Computed values

O2 S1 (space group #41), at 6 GPa by r2SCAN+D3(BJ) -> volume 13.4 Å³/atom [measured: O2 S1 (Aea2) at ambient pressure: volume 18.45 Å³/atom (143 K, diffraction)]
Al1 Co2 Ta1 (space group #225) by TM -> volume 12.9 Å³/atom
Al1 Au1 Pd2 (space group #123) by SOGGA -> volume 14.7 Å³/atom
Co1 Pt1 Si4 (space group #166) by DFT (PBEsol) -> volume 14.1 Å³/atom
Mo1 N2 Ta1 (space group #25), Pmm2 order with 50% unlike pairs by r2SCAN meta-GGA -> volume 10.4 Å³/atom
Cu2 Fe1 (space group #69) by DFT (PBEsol) (remark: not the ground state) -> volume 11.2 Å³/atom
Mn1 Ni5 (space group #189) by HSE06 hybrid DFT (remark: doubtful) -> volume 11.7 Å³/atom
Ir8Ge (space group I4/mmm), +2% biaxial strain in the (110) plane by GFN1-xTB (tight binding) -> volume 14.3 Å³/atom
In6 Ni2 Pd1 Sn1 (space group #6) by DFT (PBEsol) -> volume 20.6 Å³/atom
Cd1 Mg2 O7 Zn4 (space group #160), -1.5% uniaxial strain along [0001] by MACE-MPA-0 (machine-learned potential) -> volume 12.9 Å³/atom
Fe1 Ga4 Sc2 Sn2 (space group #139) by r2SCAN meta-GGA -> volume 18.9 Å³/atom
Ca2Ga2O5 (space group Ima2) by DFT (PBEsol) -> volume 12.1 Å³/atom
Co2 Ga2 Ir1 Mn2 Pd1 (space group #115), at 4 GPa by SevenNet-l3i5 (machine-learned potential) -> volume 13.0 Å³/atom
Ag3 Cu3 In2 (space group #166), -3% biaxial strain in the (10-10) plane by r2SCAN meta-GGA -> volume 15.9 Å³/atom
Y3ScGeBiSe2 (space group Pm) by optB88-vdW -> volume 25.5 Å³/atom
B2 Fe1 (space group #59) by SevenNet-l3i5 (machine-learned potential) (remark: doubtful: it relaxed to a cell whose proportions differ from the given one's by over 8%) -> volume 7.5 Å³/atom [measured: B2 Fe1 (P6/mmm): volume 8.12 Å³/atom (diffraction)]